DFT results

Zr2PdH2 (No. 139) by DFT-r2SCAN -> formation enthalpy -0.59 eV/atom
BaPdBi (No. 198) by DFT-r2SCAN -> total magnetic moment per atom 0.00 μB per atom
rubidium fluosilicate (No. 225) by r²SCAN+rVV10 -> volume 15.9 Å3/atom
Li4FeSb2 (No. 91) by r²SCAN, averaged at 300 K -> ⟨m_h*⟩ 0.44 m_e
Ti2RuOs (Fm-3m) by DFT-r2SCAN -> formation enthalpy -0.82 eV/atom
Ga3Si5P2 (No. 160) by DFT-r2SCAN -> volume 20.5 Å3/atom
ordered Ta0.5Nb0.5Se3 (No. 11) by r²SCAN+rVV10 -> total magnetic moment per atom 0.00 μB per atom
Y5Ge3 (No. 193) by DFT-r2SCAN -> volume 25.2 Å3/atom
Rb2NaInO3 (No. 67) by DFT-HSE06 -> theoretical minimum direct band gap 3.23 eV, mass density 4.33 g/cm³, energy above the convex hull of competing phases 22 meV atom⁻¹
CrSeI (No. 216) by DFT-r2SCAN -> effective hole mass m_h* along the direction of largest mass 3.61 m_e, splitting between the top two valence bands at the VBM 0.00 eV, smallest vertical gap to the next band up among states near the conduction band edge 0.31 eV, smallest separation ΔE_min to the next band for near-edge hole states 0.00 eV
Ca2AuSiI (No. 160), wavelength: 633, thickness: 10 by DFT-r2SCAN -> minimum plasma frequency over polarization directions 1.19 eV, reflectivity R(λ = 633 nm) 25 %, plasmonic quality factor −ε_1/ε_2 at 633 nm 0.00, lightness index L* 63, CIELAB a* -6, colour coordinate b* -7
K2TiO2F2 (No. 42) by r²SCAN+rVV10, an upper bound -> stabilisation energy of the polar phase relative to the non-polar reference 4.9 meV atom⁻¹, polarisation reversal barrier 4.9 meV atom⁻¹
Nb3Te4 (Pm-3m) by DFT-PBEsol -> mass density 7.62 g/cm³, DOS(E_F) 1.09 per eV per atom
Tl2BaI4 (No. 139) by r²SCAN+rVV10 (remark: without LO-TO splitting) -> top zone-centre optical mode 90 cm⁻¹
buckhornite (Pb2BiAuTe2S3) by r²SCAN+rVV10 -> volume 26.5 Å3/atom; vs lab value: volume 26.33 Å³/atom (293 K, diffraction)
K2Li2HfTe4 (No. 12) by DFT-r2SCAN (remark: without LO-TO splitting) -> top zone-centre optical mode 371 cm⁻¹
NaCaAl4 (No. 216), wavelength: 633, thickness: 10 by DFT-PBEsol -> minimum plasma frequency over polarization directions 6.44 eV, ω_p,mid/ω_p,max (principal values) 1, reflectivity R(λ = 633 nm) 65 %, plasmonic quality factor −ε_1/ε_2 at 633 nm 0.72, lightness index L* 81, CIELAB a* 4
LiSc(CN2)2 (No. 10) by r²SCAN+D4 (remark: without LO-TO splitting) -> top zone-centre optical mode 2091 cm⁻¹
LaNiBN (No. 129) by r²SCAN+rVV10 -> volume 12.9 Å3/atom; vs lab value: volume 13.29 Å³/atom (diffraction)
TmHg (No. 221) by PBEsol, at 300 K with vibrations -> atomic volume at 300 K with phonon contributions (PBEsol) 23.80 Å3/atom; vs lab value: volume 23.96 Å³/atom (diffraction)
KZn4As3 (R-3m) by DFT-r2SCAN -> total magnetic moment per atom 0.00 μB per atom
wolframite-type scandium tantalate by DFT-HSE06 -> theoretical E_gap 5.81 eV
MgAu2Al (No. 225) by DFT-r2SCAN -> transport spin polarization (negative if minority spins dominate) 0.0 %, lowest plasma frequency ω_p along any direction 8.71 eV, highest Drude plasma frequency along any direction 8.71 eV, ρλ figure of merit 9.1 10⁻¹⁶ Ω m², ρλ figure of merit along the optimum axis 9.1 10⁻¹⁶ Ω m², product of bulk resistivity and mean free path along the least favourable axis 9.1 10⁻¹⁶ Ω m²
Sb3Te (No. 164), non-spin-polarized by r²SCAN+rVV10 -> mass density 6.77 g/cm³, cohesive energy 2.71 eV/atom, DOS(E_F) 0.544 per eV per atom